With r2SCAN, we obtain for tetragonal YZn12 (space group I4/mmm, #139) a magnetic moment of 0.0 μB/atom.

Calculations on cubic Ca4Bi3 (space group I-43d, #220) with r2SCAN+rVV10, quasi-harmonic to first order yield a constant-volume thermal pressure coefficient at 300 K from the r2SCAN functional of 2.05 MPa/K, a thermodynamic Grüneisen parameter at 300 K calculated using r²SCAN with van der Waals interactions of 1.59 and a direction-averaged linear CTE at 300 K (r2SCAN+rVV10) of 18 ppm/K.

Calculations on rock-salt MgS (space group Fm-3m) with r2SCAN+rVV10 yield a G of 59 GPa and a modulus of elasticity of 143 GPa.

Calculations on Sm2MoO6 (space group C2/c) with HSE06 (remark: 4f moments left out) yield a magnetic moment of 0.0 μB/atom.

Calculations on cubic Co2TiSi (space group Fm-3m, #225) with r2SCAN yield a formation enthalpy of -0.7 eV atom⁻¹. When it is measured, the formation enthalpy is -245.6 kJ/mol (powder, 298 K, high-temperature direct synthesis calorimetry).

Calculations on orthorhombic EuBr2 (space group Pnnm, #58) with r2SCAN yield a bulk elastic modulus of 18 GPa.

Calculations on tetragonal RbInTe2 (space group I4/mcm, #140) with G0W0 from r2SCAN, with spin-orbit coupling where it matters, averaged at 300 K, over all directions yield an average hole effective mass (G0W0) of 0.852 m₀.

Calculations on monoclinic CuPt2S4 (space group P2/m, #10) with HSEsol yield a mean atomic volume of 17 Å3/atom.